{"compound": "Dy5NiPb3", "space_group": "P6_3/mcm", "method": "r²SCAN", "atomic volume [Å3/atom]": 26.7}
{"compound": "Ni3AuN", "space_group": "Pm-3m", "method": "r²SCAN", "elastic modulus c11 [GPa]": 341, "elastic modulus c12 [GPa]": 164, "elastic modulus c44 [GPa]": 61.3}
{"compound": "beta-NaVO3", "space_group": "Pnma", "method": "r²SCAN", "elastic modulus c44 [GPa]": 34.6, "elastic modulus c55 [GPa]": 15.4, "elastic modulus c66 [GPa]": 22.0}
{"compound": "PrRu2B2", "space_group": "Fddd", "method": "r²SCAN", "G [GPa]": 60.0, "Young modulus [GPa]": 162, "Poisson's ratio ν": 0.35, "calculated density [g/cc]": 8.11, "hydrostatic bulk modulus [GPa]": 182, "universal anisotropic index": 0.64}
{"compound": "LaP7", "space_group": "P2_1/c", "method": "r²SCAN", "K/μ": 1.46, "longitudinal speed of sound [km s⁻¹]": 5.66, "transverse sound velocity [km s⁻¹]": 3.39, "average sound speed v_avg [km s⁻¹]": 3.75, "Debye temperature TD [K]": 407, "minimum lattice thermal conductivity κ_min [W m-1 K-1]": 0.92}
{"compound": "Na4Bi3MnS8", "space_group": "R-3m", "method": "r²SCAN", "density of states at the Fermi level with spin-orbit coupling [per eV per atom]": 0.24}
{"compound": "Rb", "space_group": "Fddd", "method": "r²SCAN", "atomic volume [Å3/atom]": 97.3, "measured": "Rb (Im-3m): volume = 88.56 Å³/atom (90 K, diffraction)"}
{"compound": "MoRh6In", "space_group": "P4/mmm", "method": "r²SCAN", "G [GPa]": 123, "Young modulus [GPa]": 317, "Poisson's ratio ν": 0.28, "calculated density [g/cc]": 11.8, "hydrostatic bulk modulus [GPa]": 244, "universal anisotropic index": 0.30}